[HSE06+D3] C8H10N2O6 (space group P1, #1), pressurized to 4.5 GPa: longest C–neighbour distance in the first coordination sphere = 1.316 Å, ΔV/V = -16.74 %
[BLYP] Ba2BiCu4Sn3 (space group P-4m2, #115) (remark: doubtful): DOS within ~0.2 eV of EF = 0.559 states/eV per atom
[r2SCAN] BiO6SbSr2 (space group R-3, #148), pressurized to 12 GPa: directional harmonic mean hole mass ⟨1/mh*⟩⁻¹ = 1.031 m₀
[HSE06] MnAl2TiO6 (space group R3), -1% biaxial strain in the (0001) plane (remark: not the ground state): atomic volume = 9.4 Å3/atom
[PBEsol] CsF6U (space group R-3, #148): magnetization M = 0.12 μ_B/atom
[rev-vdW-DF2] W2CrSe4Te2 (space group P3m1): directional harmonic mean hole mass ⟨1/mh*⟩⁻¹ = 1.528 m₀
[PBEsol] CrLaO3 (space group Imma, #74): formation enthalpy = -2.85 eV/atom [experiment: CrLaO3 (Pnma): formation enthalpy = -1536 kJ/mol (298.15 K, from solid-state cell emf measured at 875-1175 K)]
[evGW0@PBEsol] C8H8N2O2 (space group C2/c), at 3 GPa: computed band gap = 4.22 eV